Simulation summary

formula	symmetry	system	functional	volume [Å³/atom]	experiment
Mn<sub>4</sub>Bi<sub>3</sub>YO<sub>14</sub>	R32	-	r2SCAN+U	11.8	-
Li<sub>3</sub>Na<sub>3</sub>As<sub>2</sub>	Cmce	-	DFT-r2SCAN	20.2	-
Mo3Re2Tc3	R32	-	DFT-r2SCAN	15.0	-
Ac2Ti2O7	Cmc21	-	DFT-r2SCAN	13.3	-
Tb<sub>8</sub>P<sub>2</sub>Se<sub>7</sub>	P-31m	-	DFT-r2SCAN	25.0	-
KZnGa3P4	R3m	-	DFT-r2SCAN	21.4	-
alpha-B<sub>2</sub>O<sub>3</sub>	-	-	DFT-r2SCAN	9.2	volume 9.05 Å³/atom (diffraction)
Cs4ZnSnBi2Te2	C2	-	DFT-HSE06	47.5	-
OsKO<sub>3</sub>	R-3	-	r2SCAN+rVV10	14.6	-
Cu<sub>3</sub>Si	P6<sub>3</sub>/mmc	-	DFT-r2SCAN	11.6	-
AgIn2AsS2	P-4m2	-	DFT-r2SCAN	25.9	-
Zn<sub>3</sub>GeP<sub>2</sub>Se<sub>2</sub>	I-42d	-	r2SCAN+rVV10	21.0	-
LiTiNbO5	I4/m	no spin	DFT-r2SCAN	12.2	-
InTi2O5	C2/m	-	DFT-r2SCAN	12.6	-
Cs<sub>4</sub>Te<sub>3</sub>SeS<sub>2</sub>	P1	-	r2SCAN+rVV10	38.7	-
GeSbTe<sub>3</sub>	R-3	-	DFT-HSE06	35.0	-
GeIr<sub>2</sub>Te<sub>3</sub>	P2<sub>1</sub>	-	r2SCAN+rVV10	21.1	-
BSb<sub>3</sub>N	P321	-	DFT-PBEsol	22.4	-
AlB4	P6/mmm	-	DFT-r2SCAN	7.9	-
Au<sub>5</sub>PtV<sub>4</sub>N<sub>2</sub>	P-6m2	-	DFT-r2SCAN	13.8	-
AgLuLa<sub>8</sub>Si<sub>6</sub>O<sub>26</sub>	P3	-	DFT-r2SCAN	13.8	-
TiV3Ge2Si6	C222	-	DFT-r2SCAN	13.4	-
Ta<sub>6</sub>O	P-1	-	DFT-r2SCAN	16.3	-
Li3AgH4	Pmn21	-	HSE06+D3	9.2	-